DFT results

r2SCAN+rVV10 gives tetragonal Ag$_2$HgGeTe$_4$ (space group I-42m, tetragonal) a density of 6.56 g/cm3, a formation energy with respect to competing phases of 12 meV/atom and a cohesive energy of the solid of 2.73 eV atom⁻¹.
phonons alone in PBEsol, with the spins held in order, at 300 K gives orthorhombic FeCo$_3$Ge (space group Cmcm, orthorhombic) an electron mean free path due to electron-phonon scattering at 300 K of 14.8 nm and a resistivity due to electron-phonon scattering at 300 K of 9.74 micro-ohm cm.
r2SCAN gives tetragonal Pr$_2$Ni$_2$In (space group P4/mbm, tetragonal) a density of 7.78 g/cm3, a formation energy with respect to competing phases of 24 meV/atom and a total DOS at the Fermi energy of 0.65 per eV per atom.
Experiment gives Cu2MgSiS4 (Pmn21) an optical gap of 3.2 eV (at an unstated temperature, by diffuse reflectance). HSE06 gives tetragonal Cu$_2$MgSiS$_4$ (space group I-42m, tetragonal) a calculated E$_{gap}$ of 3.02 eV.
HSE06 gives rhombohedral MgNi$_4$O$_8$ (space group R-3m, rhombohedral) a mean free path above which phonons carry half of the heat at 300 K (Boltzmann transport, HSE06) of 74.1 nm and a τ$_{4ph}$⁻¹/τ$_{tot}$⁻¹ for heat-carrying phonons at T = 300 K (HSE06, Boltzmann equation) of 2.8 %.
r2SCAN predicts that monoclinic Ba$_8$In$_8$O$_{19}$ (space group Cm, monoclinic) has an atomic volume of 17.4 A^3/atom.
r2SCAN+rVV10 predicts that BiSbTeSe2 (space group R3m) has a ΔH$_f$ of -0.32 eV atom⁻¹.
r2SCAN gives monoclinic Ga$_2$Al$_2$GeO$_8$ (space group C2/m, monoclinic) an incompressibility of 181 GPa.
r2SCAN, from the optical spectrum predicts that monoclinic Zr$_4$Zn$_2$O (space group C2/m, monoclinic) has a Drude plasma energy ħω_p of 3.64 eV.
r2SCAN+U with the gap of HSE06, with independent particles predicts that FeTi2O5 (space group Cmcm) (gap: HSE06, wavelength: 193, period: 100, width: 30, height: 100) has a film n at 193 nm of 2.18 and a k (film, λ = 193 nm) of 1.12.
r2SCAN gives cubic NaO (space group Pm-3m, cubic) an incompressibility of 63 GPa.
r2SCAN, harmonic gives MnP-type PtSi a frequency of the top phonon branch at Γ at the r2SCAN level, ignoring LO-TO splitting of 412 cm-1, a r²SCAN minimum phonon frequency (negative if imaginary, otherwise set to 0) of -29 cm-1, a r2SCAN frequency of the lowest optical mode at Γ (negative values denote imaginary frequencies) of -29 cm-1, a r²SCAN maximum phonon frequency ω$_{max}$ of 420 cm-1 and a DFT (r2SCAN) frequency of the lowest-lying period-doubling lattice mode (imaginary taken as negative) of 27 cm-1.